1. CdCl2-type nickel bromide in R-3m: r2SCAN+rVV10 cell volume per atom 25.4 Å³/atom [measured: volume = 24.21 Å³/atom (diffraction)]
2. tetragonal Cr$_{3}$GeN in P-42$_{1}$m: DFT-PBEsol cell volume per atom 10.8 Å³/atom [measured: volume = 11.59 Å³/atom (diffraction)]
3. rhombohedral hydrogen silsesquioxane in R-3: r2SCAN+rVV10 cell volume per atom 12.1 Å³/atom [measured: volume = 12.79 Å³/atom (100 K, diffraction)]
4. BiBO3 in R3: r2SCAN+rVV10 cell volume per atom 13.1 Å³/atom [measured: BiBO3 (P21/c): volume = 13.07 Å³/atom (diffraction)]
5. monoclinic Mg$_{3}$O$_{6}$V$_{2}$ in C2/m: r2SCAN+rVV10 cell volume per atom 9.8 Å³/atom
6. BaLa2ThO6 in P-3m1: DFT-r2SCAN cell volume per atom 16.9 Å³/atom
7. hexagonal CoScSi in P-62m: DFT-r2SCAN cell volume per atom 14.8 Å³/atom
8. orthorhombic B$_{4}$Ir$_{3}$La$_{2}$Os$_{2}$ in Fmmm: DFT-PBE cell volume per atom 14.6 Å³/atom